Formula; Space group; Case; Method; Computed smallest direct gap [eV]; expt.
Na2HgS2; I4/mmm; -; HSE06@PBE; 2.764; -
3C-SiC; -; -; hybrid DFT (HSE06); 5.750; smallest direct gap = 5.8 eV (3C, X5v-X1c critical point transition, assigned with band calculation, reflectivity)
B4 ZnO; -; P = 12 GPa; B3LYP; 3.066; ZnO (hexagonal, P63mc) at ambient pressure: band gap = 3.35 eV
ScInN2; P4/mmm; -; GW (G₀W₀@PBE); 1.228; -
ceria (CeO₂); -; ε_biax = -2% in the (001) plane; DFT-PBEsol; 2.113; unstrained CeO2 (cubic fluorite, Fm-3m): smallest direct gap = 3.27 eV (powder, UV-vis absorption)
ordered Ge₀.₅Si₀.₅C; R3m; +2.4% (0001) biaxial strain, out-of-plane dimension fixed; PBE0@PBE; 3.501; -
α-cristobalite SiO₂; -; -; PBE0@PBE; 8.171; SiO2 (P42/mnm): optical gap = 8.75 eV (single crystal, 290 K, optical absorption threshold)
ordered Mg₀.₅Zn₀.₅Se; P3m1; ε_biax = -0.5% in the (0001) plane; revTPSS; 1.885; -
SrGaSiH; P3m1; -; GW (G₀W₀@LDA); 1.635; -
rock-salt CaSe; Fm-3m; at 1 GPa; GW (G₀W₀@PBE); 4.608; CaSe (Fm-3m) at ambient pressure: smallest direct gap = 4.9 eV
rock-salt BaS; Fm-3m; +2.4% biaxial strain in the (001) plane, other dimensions held; hybrid DFT (HSE06); 3.350; unstrained BaS (NaCl structure, Fm-3m): smallest direct gap = 3.94 eV (2 K, at X)
BeZnSeTe; P3m1; -1.5% (0001) biaxial strain, out-of-plane dimension fixed; mBJ; 2.622; -